- hexagonal diamond Si in P63/mmc: DFT (PBEsol) mean atomic volume 20.1 Å³/atom; vs observed: Si (Fd-3m): volume = 20.02 Å³/atom (300 K, diffraction)
- Kr in P63/mmc: HSE06+D3 (remark: doubtful: the differences between the cells may be largely numerical noise or rounding) mean atomic volume 55.6 Å³/atom
- Pt₇Ni₄ in No. 2, ε_biax = +2% in the (010) plane: DFT (PBEsol) mean atomic volume 13.8 Å³/atom
- GdAgOSe in No. 129, ε_biax = +1.5% in the (001) plane: DFT (r2SCAN) mean atomic volume 18.9 Å³/atom
- cubic perovskite AlBiO₃: DFT (r2SCAN) mean atomic volume 10.6 Å³/atom
- Sn₇Ge₇Si₂ in No. 156, ε_biax = -3% in the (101̄0) plane: DFT (r2SCAN) mean atomic volume 26.4 Å³/atom
- LaZrO₂ in No. 166: SevenNet-l3i5 (machine-learned potential) mean atomic volume 15.0 Å³/atom
- Ge₄Si₅C₃ in No. 6, 8 GPa: GAM mean atomic volume 15.2 Å³/atom
- Ge₇Si₂C₃ in No. 156: LAK mean atomic volume 17.2 Å³/atom
- WNi₅PtCu₅ in No. 8, 5 GPa: PET-MAD-S 1.6 (machine-learned potential) mean atomic volume 11.4 Å³/atom
- SnPt₂SeS₂ in No. 12: hybrid DFT (HSE06) mean atomic volume 21.5 Å³/atom
- Pd₂Sn in No. 36: hybrid DFT (HSE06) mean atomic volume 17.1 Å³/atom
- TiNi₂Ga in No. 123, ε_biax = -0.8% in the (001) plane: PET-OMat-S (machine-learned potential) mean atomic volume 13.0 Å³/atom; vs observed: unstrained TiNi2Ga (Fm-3m): volume = 12.71 Å³/atom (diffraction)
- Co₈InSiAl₆ in No. 69, AFM, alternating (010) planes: DFT (PBEsol) mean atomic volume 11.6 Å³/atom
- C₁₃H₁₆Ru in No. 19, 2 GPa: r2SCAN+D3(BJ) mean atomic volume 7.6 Å³/atom; vs observed: C13H16Ru (P212121) at ambient pressure: volume = 8.90 Å³/atom (150 K, diffraction)
- thortveitite-type In₂Ge₂O₇: r2SCAN+D3(BJ) mean atomic volume 13.1 Å³/atom; vs observed: volume = 12.54 Å³/atom (diffraction)